Calculated properties

At the r2SCAN level, double perovskite Sr2ZnUO6 shows an average volume per atom of 13.8 Å^3/atom.
At the r2SCAN+rVV10 level, GeSi4H2Br (No. 12) shows an average volume per atom of 20.7 Å^3/atom.
According to r2SCAN, CaSc8SiS10 (No. 1) has an average volume per atom of 20.3 Å^3/atom.
At the HSE06 level, ordered CuAlTe0.5Se1.5 (No. 5) shows an average volume per atom of 23.3 Å^3/atom.
At the r2SCAN+U level, CaMnGeO4 (No. 62) shows an average volume per atom of 13.1 Å^3/atom.
According to r2SCAN, Ni2Pt4Si3 (I4/mmm) has an average volume per atom of 14.3 Å^3/atom.
At the r2SCAN level, KBaSnNbO6 (No. 129) shows an average volume per atom of 13.5 Å^3/atom.
At the r2SCAN+U level, ceria (cerium(IV) oxide) (No. 225) shows an average volume per atom of 13.4 Å^3/atom. As measured, it has a volume of 13.20 Å³/atom (diffraction).
At the r2SCAN+rVV10 level, SrP3 (C2/m) shows an average volume per atom of 21.9 Å^3/atom.
According to r2SCAN, RaYPd4Ge2Si2 (No. 123) has an average volume per atom of 20.1 Å^3/atom.
At the r2SCAN level, ordered Ge0.5Si0.5 (No. 4) shows an average volume per atom of 21.3 Å^3/atom.
According to r2SCAN, Ba2Ag2GeAs (No. 187) has an average volume per atom of 28.5 Å^3/atom.
At the r2SCAN level, BaGdB3C3 (No. 64) shows an average volume per atom of 14.4 Å^3/atom.
According to r2SCAN, YInAs (P4/nmm) has an average volume per atom of 24.6 Å^3/atom.
According to r2SCAN+U, CuNiMnO4 (P4122) has an average volume per atom of 10.0 Å^3/atom.
According to r2SCAN+rVV10, BaSc2Se4 (No. 62) has an average volume per atom of 25.6 Å^3/atom.